Simulation summary

r2SCAN gives Ag substituting for In in tetragonal La2Fe2In (space group P4/mbm) (sublattice concentration 1/6) an electronic density of states near the Fermi level (within about 0.4 eV) of 0.753 states/eV per atom, a degree of spin polarisation around EF of -18.37 %, a net spin magnetic moment per cell of 23.15 Bohr magnetons and a largest on-site spin moment of 2.645 Bohr magnetons.

OFR2 predicts that the neutral Ta vacancy in tetragonal Mg3TaIr4 (space group P4/mmm) (32-atom simulation cell, with respect to the elemental phases) (remark: doubtful: it includes the strain energy of another functional's geometry) has a formation energy of 5.8 eV.

HSE06 predicts that the (101) surface of Hf2MnB2 (space group P4/mbm) (8.7 Å film) has a magnetic moment per atom of 0.3 μB per atom.

r2SCAN predicts that orthorhombic CoNi3 (space group Imm2) has an electronic density of states near the Fermi level (within about 0.2 eV) of 1.160 states/eV per atom, an avg. Fermi velocity vF of 2.593 10⁵ m/s, a degree of spin polarisation around EF of -75.75 %, a VRH shear modulus G of 88.92 GPa, a Young's modulus E in the Hill approximation of 235.5 GPa and a largest on-site spin moment of 2.004 Bohr magnetons. When CoNi3 (Fm-3m) is measured, the ordered moment is 1.9 μB (for Co, neutron diffraction).

HSE06+D3(BJ) gives a free-standing 2D crystal of monoclinic ordered W0.75Mo0.25S2 (space group Pm) (layer number N = 1) a calculated lowest direct bandgap of 2.277 eV. When W0.75Mo0.25S2 (alloy, P63/mmc) is measured, the optical gap is 1.9 eV (1 layer, reflectance contrast at room temperature).

r2SCAN gives Si substituting for In (site 2 of 5) in triclinic In5Al2P7 (space group P1) (sublattice concentration 1/10) a calculated maximum gap around the Fermi energy of 1.695 eV and a calculated highest occupied to lowest unoccupied eigenvalue gap of 0.000 eV.

MACE-MPA-0 (machine-learned potential) predicts that BaMnNiP2 (space group I-4m2) has a cell volume per atom of 19 Å³ per atom.

r2SCAN gives trigonal BaIrGaO6 (space group P312) an electronic density of states near the Fermi level (within about 0.2 eV) of 0.521 states/eV per atom.

SevenNet-0 (machine-learned potential) predicts that the (110) half-Heusler NbCoGe surface (film 18.0 angstroms in thickness) has a surface formation energy of 1.6 J m⁻².

LDA gives the (110) tetragonal PdAg8 surface (space group I4/mmm) (film 12.1 angstroms in thickness) (remark: doubtful: it includes the strain energy of another functional's geometry) a surface formation energy of 1.4 J m⁻².

PBEsol gives tetragonal Hf5Rh4Zn (space group P4/mmm) a ΔHf of -0.7 eV per atom.

r2SCAN gives tetragonal Ru3Ir2NiAl2 (space group P4/mmm) a cell volume per atom of 13 Å³ per atom.